Within r2SCAN meta-GGA, O4PtSr2 (space group Cmmm) (with the lattice vectors of Ca2PtO4) (remark: without LO-TO splitting) is found to have a top zone-centre optical mode of 579 cm⁻¹.
β-cristobalite-type germanium oxide (space group I-42d) (biaxial ε∥ = +1%, (001) plane) was studied in PBEsol+D3, where its theoretical smallest valence-to-conduction band gap at the same k-point equals 3.818 eV. In the lab, unstrained GeO2 (rutile, P42/mnm) shows a band gap of 4.68 eV.
AlIn3N7Sc3 (space group R3m) was studied in PET-OMAD-S (machine-learned potential), where its bulk modulus K equals 196 GPa.
BBaF2InO3 (space group P6_3/m) was studied in r²SCAN+D4, where its theoretical smallest valence-to-conduction band gap at the same k-point equals 4.891 eV.
Within PET-OMAD-S (machine-learned potential), atokite (Pd3Sn) (biaxial ε∥ = -0.75%, (111) plane) is found to have a cell volume per atom of 15.5 Å^3/atom. When unstrained Pd3Sn (Pm-3m) is measured, the volume is 15.71 Å³/atom (diffraction).
Ba2FO3Sc (space group P4/nmm) was studied in AM05, where its theoretical band gap equals 3.73 eV.
Within GGA-PBEsol, Hf6InSc2 (space group Immm) is found to have a N(E) within ~0.4 eV of EF of 1.130 states/eV per atom, a Hill shear modulus of 46.66 GPa, a Young's modulus E in the Hill approximation of 120.7 GPa, a highest Gamma-point phonon wavenumber of the calculated cell of 209.8 cm⁻¹, a ΔE_mix vs. I4/mmm Sc8In and I4/mmm Hf8In of 20.50 meV/atom and a Voigt-Reuss-Hill Poisson ratio ν_VRH of 0.293.
Within HSE12s, AgV3 (space group Cmmm) (remark: doubtful: it relaxed to a cell whose proportions differ from the given one's by over 8%) is found to have a theoretical band gap of 0.00 eV.
SrCaLa2Au (space group P4/mmm) (on the lattice of SrCaLa2Rh) was studied in GGA-PBEsol, where its c-axis resistivity scaling figure of merit (ρ0λ) equals 15.93 10⁻¹⁶ Ω m².
Al4CuW (space group I4/mmm) was studied in EAM (force field) (remark: without LO-TO splitting), where its top zone-centre optical mode equals 298 cm⁻¹.
AlCa2LaN (space group P4/mmm) was studied in GGA-PBEsol, where its (ρλ)_ab equals 17.65 10⁻¹⁶ Ω m², its c-axis resistivity scaling figure of merit (ρ0λ) equals 17.58 10⁻¹⁶ Ω m², its Voigt-Reuss-Hill Poisson ratio ν_VRH equals 0.240, its speed of sound (longitudinal, polycrystalline) equals 5.437 km/s, its polycrystalline transverse sound velocity equals 3.181 km/s and its θD from the mean sound velocity equals 366.0 K.
AgIrS2 (space group R-3m) was studied in TPSS (remark: doubtful: it includes the strain energy of another functional's geometry), where its ΔHf equals -0.18 eV atom⁻¹.
K3ScNb2O8 (space group P-3m1) (on the lattice of K3LuNb2O8) was studied in DFT-LDA, where its theoretical band gap equals 3.85 eV.
Within GGA-PBEsol, Ag2La2O5 (space group C2/m) is found to have a ΔHf of -1.97 eV atom⁻¹.
Ge2HfNi2 (space group I4/mmm) was studied in GGA-PBEsol, where its room-temperature resistivity equals 19.0 μΩ-cm.
Within HSE06 hybrid DFT, CuNiP (space group F-43m) (remark: doubtful: it includes the strain energy of another functional's geometry) is found to have a ΔHf of -0.21 eV atom⁻¹.
ordered Li3Sb0.5As0.5 (space group P4/nmm) (2:2 superlattice) was studied in WC, where its directional harmonic mean hole mass ⟨1/mh*⟩⁻¹ equals 0.314 m0.
AuLaO2 (space group R-3m) (+1.5% equibiaxial strain in (0001), other strain components zero) was studied in BLYP, where its theoretical smallest valence-to-conduction band gap at the same k-point equals 3.006 eV.
GeHgLi2S2Te2 (space group Fmm2) was studied in r2SCAN meta-GGA, where its ΔHf equals -0.66 eV atom⁻¹.
Within r2SCAN meta-GGA, Mg3O7Zn4 (space group R3m) (biaxial ε∥ = +3%, (0001) plane) is found to have a static dielectric constant of 8.0.
Be2N3P (space group Cmc2_1) (+1.5% uniaxial strain parallel to [001]) was studied in r2SCAN meta-GGA, where its lowest zone-centre optic mode frequency (negative when imaginary) equals 329.6 cm⁻¹, its mean high-frequency relative permittivity equals 4.364 and its mean long-wavelength refractive index equals 2.089.
Within PBEsol+DMFT, Ni2RhTa (space group P4/mmm) is found to have a largest long-lived d-shell local moment in the paramagnetic state of 0.037 Bohr magnetons, a highest instantaneous on-site magnetic moment of the d electrons of 1.212 Bohr magnetons and a m*/m_band of 1.117.
Ir2RhTa3Zr6 (space group Cmmm) was studied in GGA-PBEsol, where its cell volume per atom equals 18.4 Å^3/atom.
CMn3Pt (space group P-4m2) (with the lattice vectors of Mn3PtN) was studied in r2SCAN meta-GGA, where its N(E) within ~0.4 eV of EF equals 0.412 states/eV per atom, its highest Gamma-point phonon wavenumber of the calculated cell equals 683.6 cm⁻¹ and its highest spin magnetic moment among all atomic sites equals 3.296 Bohr magnetons.